[DFT (PBE)] monoclinic H2PbRu2As2O10 [C2/m] (remark: not the ground state): cell volume per atom = 12 A^3/atom
[PET-MAD-S 1.6 (machine-learned potential)] orthorhombic CuRuRhNiAl4 [Pmm2]: cell volume per atom = 13 A^3/atom
[DFT (LDA)] orthorhombic Ru2AsS [Pmm2], at 10 gigapascals: cell volume per atom = 14 A^3/atom
[rSCAN] monoclinic FeCoGeSi [P2_1]: cell volume per atom = 11 A^3/atom
[PET-OMAD-S (machine-learned potential)] trigonal Hg3Zn3SSe5 [P3m1]: cell volume per atom = 25 A^3/atom
[r2SCAN+rVV10] W2Ni3Si Laves phase, -1% [0001] uniaxial strain: cell volume per atom = 12 A^3/atom
[DFT (r2SCAN)] hcp rhodium metal [P6_3/mmc], +1% [0001] uniaxial strain: cell volume per atom = 14 A^3/atom; vs measured: unstrained Rh (Fm-3m): volume 13.75 Å³/atom (diffraction)
[PET-MAD-S 1.6 (machine-learned potential)] wurtzite lithium bromide: cell volume per atom = 25 A^3/atom; vs measured: LiBr (Fm-3m): volume 20.81 Å³/atom (diffraction)
[DFT (LDA)] 2H-Si0.5Ge0.5, -2.4% [11-20] uniaxial strain: cell volume per atom = 20 A^3/atom
[SevenNet-l3i5 (machine-learned potential)] tetragonal Sn2Al [I4/mmm], -4.5% [110] uniaxial strain: cell volume per atom = 24 A^3/atom
[DFT (PBEsol)] orthorhombic ZnGa2Se4 (zinc gallium selenide) [Fmm2]: cell volume per atom = 23 A^3/atom
[DFT (PBEsol)] hexagonal Li6CSe [P-6m2], at 6 gigapascals: cell volume per atom = 11 A^3/atom
[GFN1-xTB (tight binding)] rhombohedral Nb4Se3 [R-3m]: cell volume per atom = 19 A^3/atom
[MACE-MPA-0 (machine-learned potential)] monoclinic YLuTa2O8 [P2], under biaxial strain of +3% in the (001) plane: cell volume per atom = 13 A^3/atom
[PET-MAD-S 1.6 (machine-learned potential)] Sc3GaN4 [R-3m]: cell volume per atom = 11 A^3/atom
[PET-OMat-S (machine-learned potential)] lonsdaleite-type tin: cell volume per atom = 37 A^3/atom; vs measured: Sn (I41/amd): volume 27.06 Å³/atom (298 K, diffraction)
[PBE+D3] tetragonal CaLa2Cu2O6 [I4/mmm]: cell volume per atom = 13 A^3/atom
[optB88-vdW] TaSi [P63/mmc], at 4.5 GPa: cell volume per atom = 20 A^3/atom
[DFT (PBEsol)] hexagonal NbMo2N3 [P-6m2], under biaxial strain of +0.5% in the (10-10) plane: cell volume per atom = 10 A^3/atom
[DFT (r2SCAN)] tetragonal Ti5B2Si [I4/mcm]: cell volume per atom = 13 A^3/atom
[MACE-MPA-0+D3(BJ) (machine-learned potential)] monoclinic TlCu7O4 [P2/m]: cell volume per atom = 14 A^3/atom
[PET-MAD-S 1.6 (machine-learned potential)] Ta3NbC4 [Pmmm], +0.75% uniaxial strain along [001]: cell volume per atom = 11 A^3/atom
[DFT (PBE)] monoclinic Hf2S3O [P2_1], under biaxial strain of -2.4% in the (001) plane: cell volume per atom = 19 A^3/atom
[DFT (r2SCAN)] tetragonal MgCr2O4 (magnesium chromite) [I4_1/amd]: cell volume per atom = 10 A^3/atom; vs measured: volume 10.31 Å³/atom (diffraction)
[DFT (PBE)] SnSiC2 [P63mc], -1.6% biaxial strain in the (0001) plane: cell volume per atom = 13 A^3/atom
[DFT (PBEsol)] fcc Ir [Fm-3m]: cell volume per atom = 14 A^3/atom; vs measured: volume 14.15 Å³/atom (diffraction)
[PET-MAD-S 1.6+D3(BJ) (machine-learned potential)] SiGeN2O [Cc], +2% uniaxial strain along [100]: cell volume per atom = 13 A^3/atom
[DFT (PBEsol)] orthorhombic KLuHf2O6 [Amm2], at 8 gigapascals: cell volume per atom = 13 A^3/atom
[optB88-vdW] tetragonal TiNbN2 [I4_1/amd]: cell volume per atom = 10 A^3/atom
[DFT (PBEsol)] rhombohedral RuCo [R-3m]: cell volume per atom = 12 A^3/atom
[r2SCAN+rVV10] hexagonal GaS (gallium(II) sulfide) [P6_3mc]: cell volume per atom = 22 A^3/atom; vs measured: GaS (P63/mmc): volume 21.57 Å³/atom (diffraction)
[PET-OMat-S (machine-learned potential)] hexagonal HfWN2 [P-6]: cell volume per atom = 12 A^3/atom